DFT results

| Formula | Space group | System | Method | Remark | Atomic volume [Å^3/atom] | observed |
|---|---|---|---|---|---|---|
| CaO | Pm-3m | - | SCAN+rVV10 | - | 12.2 | CaO (Fm-3m): volume = 13.95 Å³/atom (298 K, diffraction) |
| Hf4Co2NiPt | Pm | - | MACE-MPA-0 (machine-learned potential) | - | 16.8 | - |
| TaCo2 intermetallic | Fd-3m | moments aligned ferromagnetically | WC | - | 12.2 | TaCo2 (Fd-3m): volume = 12.59 Å³/atom (diffraction) |
| HfZrMoTiO8 | P222 | ε_[010] = -0.8%, uniaxial | r2SCAN+D3(BJ) | - | 10.5 | - |
| GeSn2 | P-3m1 | - | r²SCAN | - | 31.1 | - |
| Cu3PSe4 | Pmn21 | +2% uniaxial strain along [100] | r²SCAN | - | 20.6 | unstrained Cu3PSe4 (Pmn21): volume = 20.45 Å³/atom (diffraction) |
| PbNb6S16 (lead niobium sulfide) | Amm2 | - | HSE | - | 22.7 | - |
| Ir2Co3PtAl2 intermetallic | Pmmm | (001)-plane biaxial strain: -1% | r²SCAN | - | 13.0 | - |
| AlGaS2Te | Pmm2 | - | r²SCAN | - | 25.8 | - |
| massicot (lead(II) oxide) | - | - | r2SCAN+D3(BJ) | - | 19.4 | volume = 19.30 Å³/atom (diffraction) |
| TaNb3Mo3Al intermetallic | R3 | (11-20)-plane biaxial strain: +0.75% | MACE-MPA-0 (machine-learned potential) | - | 17.1 | - |
| manganese aluminum boride MAB phase | Cmmm | (001)-plane biaxial strain: +2.4% | GGA-PBEsol | - | 9.2 | unstrained Mn2AlB2 (Cmmm): volume = 9.35 Å³/atom (diffraction) |
| Cs3InF6 (cesium indium fluoride) | Fm-3m | - | PET-MAD-S 1.6 (machine-learned potential) | - | 22.9 | - |
| Cu2CdHfSe4 (copper cadmium hafnium selenide) | I-42m | ε_[001] = +1%, uniaxial | GGA-PBEsol | - | 23.7 | - |
| MgZrBi intermetallic | P4/nmm | - | LAK | - | 25.6 | - |
| CrHgTe4 (chromium mercury telluride) | P2/m | - | GGA-PBEsol | - | 27.4 | - |
| Hg5ZnSTe5 | P3m1 | - | GGA-PBEsol | - | 31.8 | - |
| body-centered cubic platinum | - | - | SCAN | - | 15.0 | Pt (Fm-3m): volume = 15.09 Å³/atom (diffraction) |
| thortveitite (scandium disilicate) | C2/m | - | SevenNet-0 (machine-learned potential) | - | 11.8 | volume = 11.47 Å³/atom (diffraction) |
| Li2SiTeO6 | R3 | - | MS2 | - | 9.9 | - |
| MgHF | Pmn21 | - | r²SCAN | - | 10.4 | - |
| ordered Al0.5Ga0.5Se | Cm | - | rVV10 | - | 25.8 | - |
| tin monophosphide (SnP) | P-3m1 | - | r2SCAN+D3(BJ) | - | 25.4 | - |
| Mg2ZnAl intermetallic | P1 | - | r²SCAN | - | 18.5 | - |
| Ag3Sn intermetallic | P63/mmc | (10-10)-plane biaxial strain: +1.6% | GGA-PBEsol | - | 18.4 | unstrained Ag3Sn (Pmmn): volume = 18.49 Å³/atom (diffraction) |
| RbTaI6 | R-3m | - | PET-MAD-S 1.6 (machine-learned potential) | doubtful: it relaxed to a cell whose proportions differ from the given one's by over 8% | 42.9 | - |
| Rh7Co intermetallic | Fm-3m | - | optB86b-vdW | not the ground state | 13.5 | - |
| Ir3CuAl6 | P3m1 | - | GGA-PBEsol | - | 15.4 | - |
| PtTiGeSi | P4mm | - | GGA-PBEsol | - | 15.0 | - |
| LaTlS2 (lanthanum thallium sulfide) | R-3m | - | GGA-PBEsol | - | 28.0 | - |
| ScCuAl4Ge2 | R-3m | - | HISS | - | 17.7 | - |
| BaCaPb intermetallic | Pnma | (100)-plane biaxial strain: -0.5% | r²SCAN | - | 38.7 | - |